Compound  Space group  System  experiment  Method  Average volume per atom [Å³/atom]
ScYAl₂N₄  Pm, #6  -  -  DFT-PBE  13.1
GaB₅N₄P₂  Amm2, #38  -  -  PBE+D3(BJ)  12.0
C15 Mg2La  Fd-3m  -  volume 28.49 Å³/atom (295 K, diffraction)  DFT-PBE  28.2
ZrPd6Ge3Si3  P-6m2  -  -  DFT-PBEsol  15.5
Zr₈C₃N₅  C2/m, #12  C2/m chemical order, 29% hetero-pairs  -  r²SCAN+rVV10  12.4
Mg₂Zn₃S₅  R3m, #160  under biaxial strain of +1.5% in the (0001) plane  -  PET-MAD-S 1.6+D3(BJ) (machine-learned potential)  20.9
ZrNb₂WN₄  Cm, #8  -  -  MACE-MPA-0 (machine-learned potential)  11.1
Cr₃GaO  Pm-3m, #221  -  -  SevenNet-l3i5 (machine-learned potential)  16.0
MgCd₂ZnO₄  P3m1, #156  -  -  SevenNet-0 (machine-learned potential)  14.6
hcp Ta  P63/mmc  -  Ta (P-421m): volume 18.34 Å³/atom (diffraction)  TPSS  18.4
BaPd₂P₂  P4/mmm, #123  -  -  DFT (r2SCAN)  20.9
IrPt  R-3m, #166  -  -  DFT (LDA)  14.3
GaAl3O6  Pm  +2.4% biaxial strain in the (001) plane  -  DFT-PBEsol  9.8
Zn₂SSe  Pmn2₁, #31  -  -  Stillinger-Weber (force field)  21.4
SiSn  R-3m  -  -  PET-OMat-S (machine-learned potential)  27.6
Al6N2As3Sb  P3m1  -  -  LAK  19.7
Ga₃Al₂P₃Bi₂  R3m, #160  -  -  DFT-PBEsol  24.5
lead diiodide (PbI₂)  Cmce, #64  -  PbI2 (R-3m): volume 41.84 Å³/atom (diffraction)  optB86b-vdW  42.8
Hg₆S₂Se₃Te  P3m1, #156  under biaxial strain of -1% in the (0001) plane  -  PET-OMAD-S+D3(BJ) (machine-learned potential)  27.3
B1 magnesium telluride  -  uniaxial [111] strain of -1%  unstrained MgTe (P63mc): volume 33.00 Å³/atom (diffraction)  r²SCAN+D3(BJ)+SOC  25.6
Ba₂BiNbO₆  P4/mmm, #123  at a pressure of 3 GPa  -  DFT-PBE  15.8
InB₂N₂P  Imm2, #44  -  -  PET-OMAD-S (machine-learned potential)  16.4
cadmium(II) sulfide (CdS)  P6₃/mmc, #194  at a pressure of 3 GPa  CdS (F-43m) at ambient pressure: volume 24.81 Å³/atom (diffraction)  DFT-PBE  20.3
fcc nickel  -  -  volume 10.94 Å³/atom (diffraction)  DFT (r2SCAN)  10.6